Simulation summary

| compound | space group | case | expt. | method | remark | magnetic moment [μB/atom] |
|---|---|---|---|---|---|---|
| Sr2CuP2O8 | No. 12 | - | - | DFT (LDA) | - | 0.02 |
| NpCo2Si2 | I4/mmm | - | - | DFT-PBEsol | - | 0.00 |
| intermetallic Co3Cu2Al | No. 12 | - | - | SOGGA11 | - | 0.56 |
| Li2MoF6 | P312 | - | - | hybrid DFT (HSE06) | - | 0.22 |
| MnFe2MgN | P4/mmm | +1% biaxial strain in the (001) plane | - | sX-LDA | - | 2.08 |
| intermetallic PuIn2 | No. 227 | - | - | rMS-RPBEl | - | 2.01 |
| intermetallic MnPd | No. 123 | at 3 gigapascals | - | WC | not the ground state | 2.18 |
| intermetallic TiCo | No. 221 | (110) biaxial strain, ε = -2% | - | DFT (LDA) | - | 0.00 |
| Gd3FeIn | Pm-3m | - | - | DFT-PBEsol | - | 4.21 |
| intermetallic MnFe3 | No. 123 | - | - | DFT (LDA) | - | 1.72 |
| MnFe3C4 (manganese iron carbide) | No. 25 | at the lattice parameters of MnFe3B4 | - | DFT-PBEsol | doubtful: a control may not isolate what it is meant to, or may not be quite as described | 0.30 |
| intermetallic Fe9Co2Pt | No. 123 | - | - | optPBE-vdW | - | 2.24 |
| MgVO3 (magnesium vanadium oxide) | No. 63 | (100) biaxial strain, ε = +2.4% | - | DFT-PBEsol | - | 0.20 |
| FeCo3Ge (iron cobalt germanide) | No. 63 | at 6 gigapascals | - | vdW-DF2 | - | 1.26 |
| bixbyite-type iron sesquioxide | - | - | Fe2O3 (maghemite): saturation moment per atom 0.472 μB (powder) | LAK | - | 2.00 |
| intermetallic Fe4CoRh | No. 216 | - | - | PBEsol+SOC | - | 1.84 |
| CaFeIrGe2 (calcium iron iridium germanide) | No. 22 | ordered, space group F222 | - | DFT (r2SCAN) | - | 0.50 |
| intermetallic VMnCo4Ga2 | No. 160 | ordered R3m structure with 25% unlike-atom pairs | - | DFT-PBEsol | - | 0.76 |
| BeMnO2 | I-42d | - | - | hybrid DFT (HSE06) | not the ground state | 1.25 |
| intermetallic Mn3CoAl4 | No. 123 | - | - | DFT-PBEsol | - | 0.83 |
| intermetallic CeCu2Pb2 | No. 139 | - | - | MS1 | - | 0.23 |
| FeTa2Ga2 | P4/mbm | - | - | DFT (LDA) | - | 0.36 |
| neptunium disilicide (NpSi2) | No. 15 | - | - | DFT (LDA) | - | 0.00 |
| TmMn2Ge2 (thulium manganese germanide) | No. 139 | - | - | DFT (r2SCAN) | - | 1.83 |
| Mn2CoGe (manganese cobalt germanide) | No. 216 | at 8 gigapascals | Mn2CoGe (F-43m) at ambient pressure: saturation moment per atom 0.7475 μB (polycrystal, 5 K, SQUID) | DFT (LDA) | - | 0.75 |
| VZr2Pt2S10 (vanadium zirconium platinum sulfide) | No. 164 | - | - | SCAN+rVV10 | - | 0.07 |
| C12H10CuN12 | No. 2 | - | - | HSE06+D3(BJ) | - | 0.03 |
| MnRh3Ga2 | P-3m1 | spins up-down-up-down | - | DFT (r2SCAN) | - | 0.00 |
| Hf2VTe6 (hafnium vanadium telluride) | No. 12 | - | - | r2SCAN+D3(BJ) | - | 0.19 |
| intermetallic Mo2AlCo5 | No. 38 | - | - | hybrid DFT (HSE06) | - | 1.09 |
| Cs2KCrBrCl5 | No. 107 | - | - | BEEF-vdW | - | 0.30 |
| Hf3Cr2C2N3 | I4mm | - | - | hybrid DFT (HSE06) | - | 0.57 |